Within PBE0, TiSi2O6 (C2) is found to have a calculated bandgap energy of 6.62 eV.
MgTi2O4 (Fd-3m) (+2% biaxial strain in the (001) plane) was studied in DFT-r2SCAN, where its crystal density equals 3.937 g cm⁻³, its average nearest-neighbor distance ⟨d_NN⟩ equals 1.995 Å, its shortest Ti nearest-neighbour distance equals 2.056 Å, its distance from Ti to its farthest first-shell neighbor equals 2.073 Å and its out-of-plane strain ε_⊥ for the (001) orientation equals -2.472 %. In the lab, unstrained MgTi2O4 (spinel, Fd-3m) shows a density of 4.05 g/cm³ (pycnometry).
Mg4SSeTe2 (P-42m) ((001) plane strained biaxially by +0.5%) was studied in DFT (LDA), where its strain-induced change in total energy equals 0.155 meV/atom and its half-trace of the in-plane stress tensor (compression negative) equals 0.192 GPa.
Within DFT-PBE, NaCl-type neodymium monosulfide (uniaxial strain ∥ [001]: -2.4%) is found to have a lowest ω_opt(Γ) (< 0 if imaginary) of 238.5 cm-1.
Within DFT-PBE, trinickel aluminide (Fm-3m) (at the lattice parameters of Ni3Sn) is found to have a magnetic moment per atom of 0.00 μB per atom. As measured, unstrained Ni3Al (L12, Pm-3m) has a saturation moment per atom of 0.0575 μB.
Sn3GeSi2N8 (Imm2) ((010) plane strained biaxially by -0.8%) was studied in DFT-PBEsol, where its electron effective mass equals 0.20 mₑ.
Within DFT-PBEsol, Rb2CrF6 (Fm-3m) ((001) plane strained biaxially by +3%) is found to have a volume per atom of 17.3 Å³/atom. As measured, unstrained Rb2CrF6 (Fm-3m) has a volume of 17.20 Å³/atom (diffraction).
Within DFT-PBE, WCrO4 (Immm) is found to have a largest on-site spin moment of 2.668 Bohr magnetons.
Na2PtO6 (R-3) (under 1.5 GPa) was studied in HSE06@PBE, where its calculated minimum direct band gap equals 3.267 eV.
Within r²SCAN+rVV10, SnTiTe4 (P-3m1) (at 3 GPa) is found to have a DOS near E_F (about ±0.2 eV) of 0.365 states/eV per atom.
Y2ScGaN4 (R-3m) (at the lattice parameters of Y2ScInN4) was studied in DFT-PBEsol, where its average nearest-neighbor distance ⟨d_NN⟩ equals 2.327 Å and its ⟨d_NN⟩ (Ga site, 6-fold coordination) equals 2.276 Å.
rock-salt RbCl (Fm-3m) (+3% biaxial strain in the (001) plane, other dimensions held) was studied in DFT-HSE06, where its calculated minimum direct band gap equals 6.055 eV. In the lab, unstrained RbCl (Fm-3m) shows a band gap of 8.3 eV.
Cu2Ni2O3 (Fddd) was studied in DFT-r2SCAN, where its magnetic moment per atom equals 0.00 μB per atom.
Within DFT-PBE, In2GaAs3 (P3m1) (at the lattice parameters of In2GaP3) is found to have a second-order elastic constant C44 of 24.02 GPa.
rhodium sesquisulfide (R-3c) was studied in DFT-PBE, where its a equals 6.002 Å, its lattice constant c equals 15.87 Å, its crystal density equals 6.077 g cm⁻³, its average nearest-neighbor distance ⟨d_NN⟩ equals 2.359 Å, its shortest S nearest-neighbour distance equals 2.359 Å and its distance from S to its farthest first-shell neighbor equals 2.399 Å. In the lab, Rh2S3 (Pbcn) shows a density of 6.4 g/cm³ (298 K).
Within DFT-r2SCAN, Ta3Zr2NbN3 (Cm) (+0.5% biaxial strain in the (001) plane) is found to have a volume per atom of 14.2 Å³/atom.